[HSE06] Au6NiPd [I4/mmm], (100) surface, t_film = 6.0 Å: calculated band gap E_g = 0.00 eV
[HSE06] Ga4AgCa [C2/m], (110) surface, t_film = 15.3 Å: calculated band gap E_g = 0.00 eV
[BLYP] ZrTa5Mo6 [Immm], (001) surface, 20.4 Å film: calculated band gap E_g = 0.00 eV
[HISS] Ga4AlSb5 [I-4], (100) surface, 19.4 Å film: calculated band gap E_g = 1.36 eV [measured: Al0.2Ga0.8Sb (alloy, F-43m): band gap = 0.94 eV (300 K, cast ingot, p-type 8.6e17 to 2.8e18 cm-3, optical)]
[HSEsol+SOC] Ti2NbRh3 [P4/mmm]: calculated band gap E_g = 0.00 eV
[HISS] PdCeP [P63/mmc]: calculated band gap E_g = 0.00 eV
[GGA-PBEsol] Ga5Zr3 [Cmcm]: calculated band gap E_g = 0.00 eV
[HSE06] CsH (cesium hydride) [P63/mmc], (10-10) surface, t_film = 7.4 Å: calculated band gap E_g = 2.39 eV [measured: CsH (Fm-3m): band gap = 4.4 eV (at zero pressure)]
[vdW-DF-cx] Mo3W2S10 [Cm], 2D sheet, 2-layer: calculated band gap E_g = 1.17 eV [measured: Mo0.6W0.4S2 (alloy, P63/mmc): optical gap = 1.83 eV (film, 5.2 nm, A exciton peak in optical transmission)]
[HSEsol] TiCsSeS2 [P-1], (110) surface, t_film = 13.7 Å: calculated band gap E_g = 1.12 eV
[HSE06] NbTa4 [I4/m]: calculated band gap E_g = 0.00 eV
[r²SCAN] ZrHfAs2S2 [Imm2], (100) surface, t_film = 7.1 Å: calculated band gap E_g = 0.00 eV
[GGA-PBEsol] Pd5ZrCa4 [P4/mmm]: calculated band gap E_g = 0.00 eV
[HSE06] KN3 (potassium azide) [R-3m], (11-20) surface, t_film = 4.1 Å: calculated band gap E_g = 5.05 eV
[HSE03] Al2WTi3C2 [P3m1], (11-20) surface, t_film = 6.0 Å: calculated band gap E_g = 0.00 eV
[HSE06] YSc2N [R-3m], (11-20) surface, 6.5 Å film: calculated band gap E_g = 0.00 eV
[HSE12s] CuNi2Ti [Pmmn], (100) surface, t_film = 4.2 Å: calculated band gap E_g = 0.00 eV
[HISS+SOC] Hf2S (dihafnium sulfide) [P-3m1], (11-20) surface, t_film = 10.3 Å: calculated band gap E_g = 0.00 eV
[HSE12s] Sn2MoHfSe8 [C2/m] (remark: not the ground state): calculated band gap E_g = 0.00 eV
[GW (G₀W₀@r2SCAN)] InZnNO [Pmc21], (010) surface, t_film = 5.8 Å (remark: doubtful: the cells may differ in a second way, such as a distortion that only some of them made, so their differences needn't come from the stated change): calculated band gap E_g = 2.42 eV
[HISS] La4SnPb3O4 [I4mm]: calculated band gap E_g = 0.00 eV
[GGA-PBEsol] Al4PtRu [R-3m], (11-20) surface, t_film = 4.1 Å: calculated band gap E_g = 0.00 eV
[optB86b-vdW] PtSi (platinum silicide), (101) slab, ca. 8 Å thick, outermost platinum exchanged for cobalt: calculated band gap E_g = 0.00 eV
[HSEsol] Al3NiY [Pnma], (001) surface, t_film = 21.1 Å: calculated band gap E_g = 0.00 eV